{"compound": "cubic perovskite FeLaO3", "method": "DFT (r2SCAN)", "density of electronic states g(E) within roughly 0.2 eV on either side of the Fermi level [states/eV per atom]": 0.311, "spin polarization near E_F [%]": -37.91, "maximum atom-resolved spin moment [μ_B]": 3.568, "experimental value": "FeLaO3 (Pnma): ordered moment 3.77 μB (powder, for Fe, time-of-flight neutron diffraction)"}